Simulation summary

| crystal | space group | method | average volume per atom [Å^3/atom] | observed |
|---|---|---|---|---|
| ScMg$_{5}$Cu$_{3}$ | C222 | r²SCAN | 18.1 | - |
| rhombohedral ferric fluoride | R$\bar{3}$c | r²SCAN | 12.8 | volume 12.98 Å³/atom (diffraction) |